First-principles data

Calculations on Mg4SnSi3N8 in No. 160 with PET-OMAD-S (machine-learned potential) yield an elastic constant C44 of 52.26 GPa, a highest zone-centre vibration of the computed cell of 971.8 cm⁻¹, an energy of mixing from MgSnN2 and MgSiN2 in the R3m structure of 18.65 meV/atom, a Poisson's ratio (Hill average) of 0.292, a longitudinal speed of sound in a polycrystal of 7.991 km/s and a transverse speed of sound in a polycrystal of 4.330 km/s.
With PBE+D3(BJ), we obtain for an atomically thin sheet of TaNbS2Se2 in No. 12 (2-layer slab) a mean distance to the nearest neighbour of 2.508 Å, a height between the outermost atoms of 9.643 Å and a mean spacing of the layers of 6.200 Å.
When bulk LiF (Fm-3m) is measured, the band gap is 13.6 eV (direct). Calculations on B1 lithium fluoride(110) surface (film 4.3 angstroms in thickness) with HSE06@PBE yield a calculated band gap of 7.65 eV.
With PBE, we obtain for TaMoCN in No. 156 a calculated band gap of 0.00 eV.
With PET-OMAD-S (machine-learned potential), we obtain for AuIn2Sn2(001) surface in No. 12 (film 12.7 angstroms in thickness) a surface energy of 0.39 J/m2.
Calculations on NaScSTe(11-20) surface in No. 160 (film 6.0 angstroms in thickness) with HSE06 yield an ionization energy of 5.10 eV.
Measurements on bulk GaPO4 (P3121) find a band gap of 7.1 eV. With LDA, we obtain for gallium phosphate(100) surface in No. 82 (film 10.0 angstroms in thickness) a calculated smallest direct gap of 3.022 eV.
With PBE, we obtain for La3ScGe3 in No. 187 a formation energy of -0.72 eV/atom.
With MACE-MPA-0 (machine-learned potential), we obtain for Sr4TeS3 in No. 221 a formation energy of -1.98 eV/atom.
With PBE+rVV10L, we obtain for a sheet of mackinawite (FeS) in P4/nmm (1 layer) a work function of 4.89 eV.
Calculations on the (110) surface of CoNiSi2 in Pmm2 (4.3 Å film) with r2SCAN+rVV10 (remark: doubtful: it includes the strain energy of another functional's geometry) yield a surface energy of 1.65 J/m2.
Calculations on YScInN3(110) surface in No. 107 (film 7.0 angstroms in thickness) with PBEsol yield a calculated smallest direct gap of 0.864 eV.